First-principles data

## tetragonal Ca1 F2 Sb1 Sr1 in I4mm, no. 107, 121Sb Mössbauer spectrum
r2SCAN results
Sb isomer shift δ (vs. InSb): -0.28 mm/s
Sb quadrupole coupling constant: 14.81 mm/s
Vzz(Sb): -33.8 ×10²¹ V/m²
ηQ(Sb): 0.00

## La3Ir2Pd2Ge4 in Immm
r2SCAN results
lightness in the CIE L*a*b* color space: 70
CIE 1976 a* coordinate: 3
CIELAB b*: 0.00
metric chroma C*ab: 3

## rhombohedral Hf6 Zn7 in R3̄m, no. 166
r2SCAN results
formation energy from the elements: -0.26 eV/atom

## orthorhombic Ba1 Er2 Te4 in Pnma, no. 62
r2SCAN+rVV10 results
cell volume per atom: 34.5 Å³ per atom
measured: volume 34.43 Å³/atom (diffraction)

## tetragonal Al1 Ga4 Pd3 Y2 in P4̄m2, no. 115
r2SCAN results
imaginary part of the dielectric constant due to interband transitions at 0.5 eV: 63
imaginary part of the dielectric constant due to interband transitions at 0.75 eV: 52
imaginary part of the dielectric constant due to interband transitions at 1 eV: 33
imaginary part of the dielectric constant due to interband transitions at 1.25 eV: 22
imaginary part of the dielectric constant due to interband transitions at 1.5 eV: 16
imaginary part of the dielectric constant due to interband transitions at 2 eV: 12

## orthorhombic Br8 Li5 Mo1 in Cmmm, no. 65
r2SCAN+U results
electron density-of-states effective mass: 17 m_0
effective conduction band density of states (300 K): 1.8e+21 cm⁻³
ΔE to next CB (same spin): 0.00 eV
mh: 22 m_0
density of states effective mass of holes: 14 m_0
effective density of states in the valence band at 300 K: 1.4e+21 cm⁻³

## monoclinic Al2 Ni1 O6 Te1 in C2/c, no. 15
r2SCAN+U results
electron density-of-states effective mass: 2.4 m_0
effective conduction band density of states (300 K): 9.2e+19 cm⁻³
ΔE to next CB (same spin): 0.42 eV
mh: 4.1 m_0
density of states effective mass of holes: 6.7 m_0
effective density of states in the valence band at 300 K: 4.4e+20 cm⁻³

## monoclinic Br4 Cl2 Tl2 V1 in C2/m, no. 12
r2SCAN+U+rVV10 results
electron density-of-states effective mass: 7.6 m_0
effective conduction band density of states (300 K): 5.2e+20 cm⁻³
ΔE to next CB (same spin): 0.03 eV
mh: 2.5 m_0
density of states effective mass of holes: 3.9 m_0
effective density of states in the valence band at 300 K: 1.9e+20 cm⁻³

## triclinic C₆H₁₀N₄O₄ in P1̄, no. 2
r2SCAN+rVV10 results
N 2p orbital occupancy per atom: 3.4
normalized first moment of the occupied N 2p projected density of states about the VBM: -5.31 eV

## hexagonal Au2 Cu1 In3 Sc3 in P6̄2m, no. 189
r2SCAN results
theoretical E_gap: 0.00 eV

## monoclinic Cr1 K3 O8 P2 in C2/m, no. 12
r2SCAN+U shifted to the HSE06 gap results
threshold energy for direct absorption of 1 per micrometer: 5.17 eV
theoretical energy difference ΔE (absorption onset minus band gap): 0.17 eV
threshold energy for direct absorption of 10 per micrometer: 5.70 eV
α_dir(589 nm): 0.00 per μm
ideal solar cell efficiency for a 0.5 μm thick absorber with direct absorption only: 0.0 %

## HfNiPd2 in P4/mmm
r2SCAN results
cell volume per atom: 14.8 Å³ per atom